Calculated properties

PBE+D3 predicts that trigonal NaK2Cl3 (space group P-3m1) (17% unlike-species pairs, P3m1 ordering) (remark: doubtful: it includes the strain energy of another functional's geometry) has an energy relative to the P-3m1 order with 33% unlike pairs of -0.335 meV/atom.
DFT (PBE) gives IrNi2Si6 (space group P-3m1) a density of states within about 0.2 eV of the Fermi level of 0.277 states/eV per atom.
DFT (PBE) predicts that tetragonal Hf2ScKO6 (space group P4/mmm) (remark: doubtful) has a mean electron mass of 0.90 electron masses.
PBE+U predicts that trigonal NiPbLiF6 (space group P-31c) has a volume of 13.1 Å³ per atom.
DFT (PBE) predicts that orthorhombic ordered Sn0.5Si0.5O2 (space group Cmmm) (+1% [100] uniaxial strain, lateral dimensions fixed) has a static permittivity of 14.0.
DFT-LDA gives rhombohedral InAlO3 (space group R3c) (under uniaxial strain of -1.5% in the [11-20] direction) a lattice constant a of 5.103 Å, a lattice constant c of 13.24 Å, a density of 6.400 g/cm³, a mean distance to the nearest neighbour of 1.907 Å, a shortest distance from O to its first shell of neighbours of 1.858 Å and a longest distance from O to its first shell of neighbours of 2.275 Å.
GFN1-xTB (tight binding) predicts that B2NP (space group R3m) has a mean electron mass of 0.70 electron masses.
PBE+D3 predicts that trigonal Bi2Se (space group P-3m1) (under uniaxial strain of +2.4% in the [11-20] direction) has a volume of 31.6 Å³ per atom.
DFT (PBEsol) gives monoclinic W2NbCN2 (space group Cm) a density of states within about 0.2 eV of the Fermi level of 0.304 states/eV per atom.
DFT (PBEsol) predicts that tetragonal Ti2HfSr3O9 (space group P4/mmm) has a calculated band gap of 1.68 eV.
DFT (r2SCAN) gives tetragonal bismuth oxide bromide (space group P4/nmm) (+1.6% (001) biaxial strain) a hole mass (harmonic mean over directions) of 1.093 m_e.
PET-OMat-S (machine-learned potential) predicts that tetragonal Ga5PtW2 (space group P4/mmm) (remark: without LO-TO splitting) has a top optical phonon of 197 cm⁻¹.
DFT (PBE) gives NbSnS2Se2 (space group P3m1) (remark: doubtful: it includes the strain energy of another functional's geometry) an energy of formation of -0.57 eV per atom.
PET-OMat-S (machine-learned potential) gives monoclinic GaCa4LiAs4 (space group Cm) (under uniaxial strain of +2.4% in the [001] direction) (remark: without LO-TO splitting) a top optical phonon of 458 cm⁻¹.
Experiment gives Al2Cu (I4/mcm) a volume of 14.96 Å³/atom (diffraction). PET-OMat-S (machine-learned potential) predicts that Al2Cu (space group P-3m1) has a volume of 14.7 Å³ per atom.
EAM (force field) gives orthorhombic MoTi (space group Cmmm) ([100]–[010] shear strain: +1.2%) (remark: doubtful: it relaxed to a cell whose proportions differ from the given one's by over 8%; without LO-TO splitting) a top optical phonon of 294 cm⁻¹.